Simulation summary

V2FeO6 (P-1)
functional: r2SCAN+U
rigidity modulus: 48 GPa
Young modulus: 123 GPa

IrGaO4 (P21/c)
functional: r2SCAN
rigidity modulus: 109 GPa
Young modulus: 283 GPa

rutile hafnium(IV) oxide
functional: r2SCAN+rVV10
rigidity modulus: 108 GPa
Young modulus: 281 GPa
experiment: HfO2 (P21/c): shear modulus = 109.2 GPa (powder, sonic resonance at room temperature); HfO2 (monoclinic, P21/c): Young's modulus = 240 GPa (298 K)

Ti3Hf2C4 (C2/m)
functional: r2SCAN
rigidity modulus: 156 GPa
Young modulus: 373 GPa

Cr7LaBa8F40 (P1)
functional: r2SCAN+U
rigidity modulus: 23 GPa
Young modulus: 59 GPa

Sc4KTe6 (Cmcm)
functional: r2SCAN+rVV10
rigidity modulus: 24 GPa
Young modulus: 61 GPa

YMg4Pd (Pmma)
functional: r2SCAN
rigidity modulus: 28 GPa
Young modulus: 71 GPa

GaHg3Mg4 (P4/mmm)
functional: r2SCAN
rigidity modulus: 14 GPa
Young modulus: 40 GPa

Au15Ag40Li (P1)
functional: r2SCAN
rigidity modulus: 30 GPa
Young modulus: 82 GPa

Pt4Pd3Ta (I4/mmm)
functional: r2SCAN
rigidity modulus: 88 GPa
Young modulus: 233 GPa

CdInPS (R3m)
functional: r2SCAN+rVV10
rigidity modulus: 25 GPa
Young modulus: 67 GPa

MnSiF6 (R-3)
functional: r2SCAN
rigidity modulus: 29 GPa
Young modulus: 63 GPa

inverse perovskite InSm3N
functional: r2SCAN
rigidity modulus: 62 GPa
Young modulus: 150 GPa

Zr3N2 (R-3m)
functional: r2SCAN
rigidity modulus: 105 GPa
Young modulus: 267 GPa

CuPt4CoFe2 (P4mm)
functional: r2SCAN
rigidity modulus: 87 GPa
Young modulus: 232 GPa

ZnCu2SiO4 (Pc)
functional: r2SCAN
rigidity modulus: 27 GPa
Young modulus: 75 GPa